Simulation summary

crystal	symmetry	lab value	functional	calculated electronic band gap [eV]
MgZn3O4	Cc, No. 9	Mg0.25Zn0.75O (alloy, wurtzite, P63mc): band gap 3.8 eV (film, 300 K, optical absorption)	PBE	1.4